Computed values

At the LDA level, Tl<sub>4</sub>GeBi<sub>2</sub>S [#121] shows a density of states within about 0.2 eV of the Fermi energy of 0.224 states/eV per atom.
At the HSE06 level, gallium oxide (Ga<sub>2</sub>O<sub>3</sub>) [#160] shows a calculated minimum direct energy gap of 3.724 eV. As measured, Ga2O3 (β, monoclinic, C2/m) has a smallest direct gap of 4.76 eV.
According to DD-r2SCANH, Zr<sub>2</sub>HfGeO<sub>8</sub> [#121] has a calculated band gap E<sub>g</sub> of 6.6 eV.
At the GGA-PBEsol level, the hafnium tantalum carbide HfTaC<sub>2</sub> [#166] shows a density of states within about 0.2 eV of the Fermi energy of 0.277 states/eV per atom, a mean carrier speed at the Fermi energy of 7.454 10⁵ m/s, a free-carrier plasma energy averaged over all directions of 6.271 eV, an intraband plasma frequency ω<sub>p</sub> (E ∥ ab) of 6.176 eV, a free-carrier plasma energy in the c direction of 6.457 eV and a directionally averaged resistivity–mean free path product of 10.15 10⁻¹⁶ Ω m².
At the GGA-PBEsol level, ordered HgGe<sub>0.5</sub>Sn<sub>0.5</sub>Bi<sub>2</sub> [#82] shows a formation energy from the elements of 0.2 eV atom⁻¹.
At the GGA-PBEsol level, Mg4Te3S [P-43m] shows a ⟨ε<sub>∞</sub>⟩ of 5.358, a κ<sub>l</sub>,avg (300 K) of 6.931 W/(m·K), a directionally averaged lattice thermal conductivity at 300 K without isotope scattering of 7.297 W/(m·K), a long-wavelength index of refraction (isotropic average) of 2.315 and a linear birefringence (e-ray index minus o-ray index) of 0.000.
At the LDA level, GaAlSb2 [P2/m] (remark: doubtful: it includes the strain energy of another functional's geometry) shows a formation energy from the elements of 0.0 eV atom⁻¹.
At the r²SCAN level, intermetallic HfZr<sub>2</sub>Ru<sub>3</sub> [#123] (under uniaxial strain of -4.5% in the [001] direction) shows a mean lateral strain ε<sub>lat</sub> of 0.998 %.
According to PBEsol+DMFT, intermetallic BaCaNi [#11] (under uniaxial strain of -2% in the [100] direction) has a largest persistent d-electron local moment in the paramagnet of 0.076 μB, a largest equal-time local magnetic moment of any d shell of 0.880 μB and an effective mass enhancement of 1.136.
According to rev-vdW-DF2, intermetallic LaAg<sub>3</sub>Al [#8] has a calculated band gap E<sub>g</sub> of 0.0 eV.
At the SevenNet-0 (machine-learned potential) level, Ag3Te2 [P4mm] shows a formation energy from the elements of -0.1 eV atom⁻¹.
At the PET-MAD-S 1.6 (machine-learned potential) level, orthorhombic NbWTi2Si4 [Pmm2] shows a formation energy from the elements of -0.3 eV atom⁻¹.
According to GGA-PBEsol, intermetallic Ba<sub>2</sub>Zn [#38] has a formation energy from the elements of 0.0 eV atom⁻¹.
At the LDA level, rock-salt aluminum nitride shows an atomic volume of 8 Å3/atom. In experiments on AlN (P63mc), the volume is 10.43 Å³/atom (diffraction).
At the r2SCAN+D4 level, CdCaOSe [#186] (remark: without LO-TO splitting) shows a maximum zone-center phonon frequency (no LO-TO splitting) of 545 cm-1.
At the GGA-PBEsol level, the tin lead gold bromide SnPbAuBr<sub>7</sub> [#1] shows a calculated minimum direct energy gap of 1.034 eV.